Calculated properties

crystal; symmetry; case; experiment; functional; remark; result
hcp Ni; P63/mmc; -; Ni (Fm-3m): ordered moment 0.62 μB (for Ni, neutron scattering); DFT-LDA; -; "density of states within about 0.2 eV of the Fermi level 1.985 states/eV per atom; mean Fermi velocity 1.989 10⁵ m/s; spin polarisation near the Fermi level -82.44 %; largest spin moment on one atom 0.648 μB"
TaSiC2; P6_3mc, No. 186; -; -; LAK; doubtful: it includes the strain energy of another functional's geometry; energy of formation 0.04 eV per atom
Ni2In-type Mn2Sn; P63/mmc; -0.5% uniaxial strain along [1-100]; unstrained Mn2Sn (P63/mmc): volume 15.23 Å³/atom (diffraction); DFT (PBE); -; volume 15.9 Å³ per atom
CaCO3; Pnma, No. 62; on the lattice of PbCO3; -; GLLB-SC; -; hole mass (harmonic mean over directions) 3.064 m_e
Zn8S5Se3; P3m1, No. 156; -2% uniaxial strain along [1-100]; -; r2SCAN meta-GGA; -; calculated band gap 1.94 eV
BaTiO3; Amm2; +1% biaxial strain in the (001) plane; unstrained BaTiO3 (Amm2): volume 12.85 Å³/atom (diffraction); rigid-ion Morse (force field); doubtful; volume 13.0 Å³ per atom
Zr3NbTi4Si8; Pmm2, No. 25; -; -; r2SCAN meta-GGA; doubtful: it includes the strain energy of another functional's geometry; energy of formation -0.48 eV per atom
LaAg3Si2; P6/mmm, No. 191; -; -; DFT (PBEsol); -; volume 19.0 Å³ per atom
Y2RhZn; P4/mmm, No. 123; +1.5% biaxial strain in the (001) plane; -; DFT (PBE); -; "lattice constant a 3.558 Å; lattice constant c 6.900 Å; density 6.577 g/cm³; mean distance to the nearest neighbour 3.029 Å; shortest distance from Y to its first shell of neighbours 3.007 Å; longest distance from Y to its first shell of neighbours 3.609 Å"
brookite TiO2; -; -1.5% uniaxial strain along [010]; unstrained TiO2 (Pbca): volume 10.72 Å³/atom (diffraction); DFT (PBE); -; volume 11.0 Å³ per atom
1T-TaS2; P-3m1; at 4 GPa; -; PBE+D3(BJ); -; "resistivity times mean free path, ρλ (in the basal plane) 9.613 10⁻¹⁶ Ω m²; resistivity times mean free path, ρλ (along c) 25.66 10⁻¹⁶ Ω m²"
Ba2LaTaO6; R-3, No. 148; -; -; r2SCAN+rVV10; -; energy of formation -3.44 eV per atom